- lanthanum scandate [#167]: HSEsol theoretical smallest direct gap 5.794 eV [observed: LaScO3 (Pnma): band gap 6.0 eV (onset of optical conductivity)]